DFT results

| Crystal | Symmetry | System | Functional | Remark | Result | experiment |
|---|---|---|---|---|---|---|
| TaMoS2Se2 | P2/m | sheet, 1 layer | rVV10 | doubtful | vacuum work function 5.95 eV | - |
| rhombohedral W<sub>3</sub>Te<sub>4</sub> (tungsten telluride) | R-3 | - | PET-OMat-S (machine-learned potential) | - | elastic constant C<sub>44</sub> 29.35 GPa; Voigt-Reuss-Hill Poisson ratio ν<sub>VRH</sub> 0.320; v<sub>L</sub> (polycrystal) 2.629 km/s; speed of sound (shear waves, polycrystal) 1.352 km/s; Θ<sub>D</sub> (elastic) 151.6 K | - |
| FrTlCl3 | - | (110) film, about 8 Å thick, with Br for the outermost Cl | HSEsol | - | calculated band gap 2.45 eV | - |
| cubic ordered Cs<sub>0.25</sub>K<sub>0.75</sub>Au | Im-3m | - | AM05 | - | K<sub>0</sub> 15 GPa | - |
| Co2PtNi3 | Amm2 | (010) surface, 3.9 Å film | EAM (force field) | doubtful: the cell's symmetry or starting geometry may have kept it from a lower structure | surface energy γ 2.44 J m-2 | - |
| Heusler NbCo<sub>2</sub>Al | - | - | WC | - | electronic DOS in a window of about ±0.4 eV centered on the Fermi energy 0.489 states/eV per atom; maximum local spin moment 0.978 μ_B | ordered moment 0.67 μB (for Co) |
| rhombohedral Sr<sub>4</sub>Te<sub>3</sub> (strontium telluride) | R-3m | neutral vacancy on the Te sublattice (site 2 of 2), 28-atom supercell, Sr-rich conditions | MACE-MPA-0+D3(BJ) (machine-learned potential) | - | formation energy E<sub>f</sub> 0.62 eV | - |
| tetragonal CaB<sub>2</sub>C<sub>2</sub> | I4/mcm | - | AM05 | - | atomic volume 10.6 Å³ per atom | - |
| tetragonal MgMo<sub>2</sub>Ni<sub>3</sub> intermetallic | P4/mmm | - | MACE-MPA-0 (machine-learned potential) | - | atomic volume 13.3 Å³ per atom | - |
| monoclinic Ta<sub>2</sub>MoS<sub>5</sub>Se | Cm | - | TASK | - | calculated band gap 0.00 eV | - |
| NaFeS2O8 | C2/m | Co substituting for Fe, 1 in 4 | r2SCAN+rVV10 | not the ground state; doubtful: it includes the strain energy of another functional's geometry | energy of substitution 1.48 eV | - |
| MgY3Ir2RhZn2 | Amm2 | - | SG4 | doubtful: it includes the strain energy of another functional's geometry | formation enthalpy -0.61 eV/atom | - |
| tetragonal Ca<sub>4</sub>Sb<sub>2</sub>S | I-42d | neutral Ca self-interstitial, supercell size: 28 atoms | DFT (r2SCAN) | doubtful: the moment doesn't fit the electron count, so bands are partly filled on this k-mesh | total spin magnetic moment of the cell 0.807 μ_B; maximum local spin moment 0.173 μ_B | - |
| trigonal Hf<sub>3</sub>NbC<sub>2</sub>Si<sub>2</sub> | P3m1 | (11-20)-oriented surface, 8.0 Å thin film | TM | doubtful: it includes the strain energy of another functional's geometry | surface energy γ 2.59 J m-2 | - |
| triclinic SrPd<sub>2</sub>Bi<sub>2</sub> intermetallic | P-1 | neutral Sr on the Bi site (4-fold site), supercell size: 30 atoms | DFT (PBEsol) | - | electronic DOS in a window of about ±0.4 eV centered on the Fermi energy 0.462 states/eV per atom | - |
| monoclinic SnSSe | C2/c | freestanding sheet, 3-layer stack | HSE06+D3 | - | CBM depth below vacuum 5.00 eV | - |